rSCAN predicts that FePb2TaO6 (iron lead tantalum oxide) [C2/m] has a largest spin moment on one atom of 4.132 μB. Measurements on FePb2TaO6 (alloy, R3m) find an ordered moment of 3.08 μB (for Fe, 10 K, neutron powder diffraction). PET-MAD-S 1.6 (machine-learned potential) predicts that cubic LaAlO3 [Pm-3m] has a lowest optical phonon at the zone centre (negative if imaginary) of 154.1 cm⁻¹. SevenNet-0 (machine-learned potential) predicts that Cs6OCl4 [R-3c] has a volume of 41.1 Å³/atom. As measured, Cs6OCl4 (R-3c) has a volume of 38.18 Å³/atom (diffraction). PBE+D3(BJ) predicts that CuSb2GaTe5 [P3m1] ((0001) plane strained biaxially by +1.2%) has a volume of 27.0 Å³/atom. PBE+D4 gives BN [F-43m] (+2% biaxial strain in the (001) plane, other dimensions held) a calculated band gap of 4.08 eV. Experiment gives unstrained BN (cubic, F-43m) a band gap of 6.1 eV. PW91 predicts that LiPd2Sb (lithium palladium antimonide) [Fm-3m] has a volume of 16.5 Å³/atom. PBEsol gives InGaZnO4 [R3m] (-3% uniaxial strain along [11-20], other dimensions held) a mean electron mass of 0.20 m_e. In the lab, unstrained InGaZnO4 (R-3m) shows an electron mass of 0.2 m_e (Seebeck coefficient against carrier density). PBE0@PBE gives CdHg2Se3 [C2] a calculated band gap of 1.81 eV.